Computed values

compound  space group  case  theory  remark  result  measured
tetragonal zircon BiVO4  I41/amd  -  PET-OMAD-S (machine-learned potential)  -  wavenumber of the lowest-lying optical phonon at the Brillouin zone centre (negative if imaginary) 72.24 cm⁻¹  -
Al2Cu2Se3Te  #5  -  SCAN  doubtful: it includes the strain energy of another functional's geometry  ΔH_f -0.6 eV atom⁻¹  -
FeMoTi  #74  -  r2SCAN  without LO-TO splitting  highest optical phonon frequency at Γ 363 cm⁻¹  -
AgAsBi2S2  #119  at 1 GPa  r2SCAN  without LO-TO splitting  highest optical phonon frequency at Γ 237 cm⁻¹  -
Zn3Ga2Se6  R3  -  PBEsol  -  average volume per atom 23 Å3/atom  -
Al3CoTa2  #166  -  PBEsol  -  DOS within ~0.2 eV of E_F 0.788 states/eV per atom; G_H 118.8 GPa; VRH-averaged elastic modulus E 293.4 GPa; second-order elastic constant C11 332.1 GPa; second-order elastic constant C12 95.23 GPa; second-order elastic constant C13 113.5 GPa  -
VGa2F4  I4/mmm  -  r2SCAN  -  wavenumber of the lowest-lying optical phonon at the Brillouin zone centre (negative if imaginary) 50.25 cm⁻¹  -
Al2Sc3Zn  #123  -  HSEsol  -  wavenumber of the lowest-lying optical phonon at the Brillouin zone centre (negative if imaginary) 121.9 cm⁻¹  -
Ga2O3  Pbcn  -2% uniaxial strain along [001]  HSE06  -  lattice parameter a 7.427 angstrom; b lattice parameter 5.000 angstrom; unit-cell edge length c 5.003 angstrom; ρ_calc 6.701 g/cc; nearest-neighbor distance averaged over all atoms 1.924 angstrom; shortest O nearest-neighbour distance 1.913 angstrom  unstrained Ga2O3 (alpha, R-3c): density 6.44 g/cm³
CuNiPdSi  #119  on the lattice of PdNiCuGa  rMS-RPBEl  -  DOS within ~0.2 eV of E_F 0.509 states/eV per atom; mean Fermi velocity ⟨v_F⟩ 5.477 10⁵ m/s; largest on-site spin moment 0.000 μB  -
α-Bi2O5Se  -  -  r²SCAN+rVV10  -  ΔH_f -1.3 eV atom⁻¹  formation enthalpy -902.5 kJ/mol (298.15 K, determinations scatter widely, none recommended, solution calorimetry)
Al5Ga  C2  -  PBEsol  -  average volume per atom 23 Å3/atom  -
ilmenite-type GeMgO3  -  -2% uniaxial strain along [0001]  r2SCAN  -  strain energy 3.527 meV atom⁻¹; uniaxial stress (tension positive) -5.818 GPa  -
CaAuLiGe2  I-4m2  -  r2SCAN  -  ΔH_f -0.6 eV atom⁻¹  -
CoZr3  #63  -  PBEsol  -  average volume per atom 19 Å3/atom  volume 19.83 Å³/atom (diffraction)
GeSi7Ti4  #99  -  HSE06  -  DOS within ~0.4 eV of E_F 0.550 states/eV per atom  -
BaCu2Pt2  #139  -  HSE12  -  DOS within ~0.2 eV of E_F 0.220 states/eV per atom  -
MoPt2Ta  #65  -  optB88-vdW  doubtful: it includes the strain energy of another functional's geometry  ΔH_f -0.5 eV atom⁻¹  -
AlSb2Ti6  #189  -  SevenNet-l3i5 (machine-learned potential)  doubtful: it relaxed to a cell whose proportions differ from the given one's by over 8%  ΔH_f -0.4 eV atom⁻¹  -
CaMgBiH  P4/nmm  -  SevenNet-l3i5 (machine-learned potential)  -  average volume per atom 23 Å3/atom  -
MgAg5  F-43m  -  HSE06  without LO-TO splitting  highest optical phonon frequency at Γ 252 cm⁻¹  -
fluorite-type Al2Pt  -  -  LDA  -  average volume per atom 17 Å3/atom  volume 17.20 Å³/atom (diffraction)
NbPtSn2Te8  #10  -  r²SCAN+D3(BJ)  -  DOS within ~0.4 eV of E_F 0.504 states/eV per atom  -
antiperovskite Cu3NZn  -  -  SevenNet-0 (machine-learned potential)  -  wavenumber of the lowest-lying optical phonon at the Brillouin zone centre (negative if imaginary) 63.65 cm⁻¹  -